Simulation summary

crystal  symmetry  system  method  remark  top zone-centre optical mode [cm^-1]  observed
In₂Al₅As₄P₃  R3m, no. 160  -  PBEsol  without LO-TO splitting  441  -
Ti₂Ni  I4/mmm, no. 139  under biaxial strain of -1.2% in the (001) plane  HSE06  without LO-TO splitting  329  -
ringwoodite (Mg₂SiO₄)  -  under biaxial strain of -3.6% in the (001) plane  r2SCAN  without LO-TO splitting  883  unstrained Mg2SiO4 (spinel, Fd-3m): highest zone-centre phonon 837 cm⁻¹ (powder, micro-Raman)
VZr₂CN₂  Imm2, no. 44  -  PBEsol  without LO-TO splitting  668  -
LiBiTe₂  R3̄m, no. 166  -  PBEsol  without LO-TO splitting  202  -
Au₂HgGeTe₄  I4̄2m, no. 121  uniaxially strained by +1% along [100], zero transverse strain  PBEsol  without LO-TO splitting  198  -
Zr₃PtCu₂Al₃  P6̄2m, no. 189  -  MACE-MPA-0 (machine-learned potential)  without LO-TO splitting  298  -
K₂Tl₃InBr₆  C2, no. 5  under biaxial strain of +1% in the (001) plane  PBEsol  without LO-TO splitting  121  -